Simulation summary

PBEsol run on SnGeSe4 (P-42c) finished: volume per atom = 28.2 Å3/atom
r2SCAN run on Nb4ZnC2As (P-6m2) finished: volume per atom = 14.5 Å3/atom
PBEsol run on Te2SeSO8 (Cm) finished: volume per atom = 15.0 Å3/atom
LDA run on strontium copper oxychloride (I4/mmm), +1% uniaxial strain along [110] finished: volume per atom = 16.4 Å3/atom [measured: unstrained Sr2CuO2Cl2 (I4/mmm): volume = 17.63 Å³/atom (diffraction)]
r2SCAN run on PuRh3 (Pm-3m) finished: volume per atom = 15.6 Å3/atom [measured: volume = 16.11 Å³/atom (diffraction)]
PBEsol run on MgMo2O4 (Imma) finished: volume per atom = 11.0 Å3/atom
r2SCAN run on MoSiGe (P3_212), +1.5% biaxial strain in the (11-20) plane finished: volume per atom = 14.5 Å3/atom
PBEsol run on CaBi2ZrO6 (P-6m2) finished: volume per atom = 15.6 Å3/atom
HSE06 run on Pd6AuCu2Sn3 (Pmmm) finished: volume per atom = 15.9 Å3/atom
PBEsol run on CuGeF4 (C2/c), at 6 GPa finished: volume per atom = 11.7 Å3/atom
SCAN run on Mg7Ga (P-6m2) finished: volume per atom = 21.3 Å3/atom
PBEsol run on TlSnBi (I4mm) finished: volume per atom = 29.0 Å3/atom
mBEEF run on MgHfPtZn (P4_2/mmc) finished: volume per atom = 16.5 Å3/atom
r2SCAN run on Sc5Co4Sn (P4/mmm) (remark: doubtful: it relaxed to a cell whose proportions differ from the given one's by over 8%) finished: volume per atom = 17.0 Å3/atom
r2SCAN run on HgCd3Se2Te2 (P3m1) finished: volume per atom = 32.1 Å3/atom
vdW-DF-C09 run on Ge2Ga2Te5 (P-3m1) finished: volume per atom = 26.8 Å3/atom
PBEsol run on Ti2MnIn (P4/mmm), at 8 GPa finished: volume per atom = 14.8 Å3/atom
PBEsol+D3(BJ)-ATM run on YPd2Al3 (P6/mmm) finished: volume per atom = 16.7 Å3/atom
r2SCAN run on Mg2HfGeO6 (R3), R3 order with 54% unlike pairs finished: volume per atom = 10.4 Å3/atom
HSE06 run on LaMn2Sn2 (I4/mmm) finished: volume per atom = 24.8 Å3/atom
r²SCAN+D3(BJ) run on Zr4SeS5Te2 (P1) finished: volume per atom = 25.5 Å3/atom
rigid-ion Morse (force field) run on BaCaTi2O6 (Amm2) (remark: doubtful) finished: volume per atom = 12.1 Å3/atom
MACE-MPA-0 (machine-learned potential) run on Co6NiTa2V2 (P3m1), -3% biaxial strain in the (0001) plane finished: volume per atom = 12.2 Å3/atom
r2SCAN run on Ga7P2As3Sb2 (Cm), at 2 GPa finished: volume per atom = 23.0 Å3/atom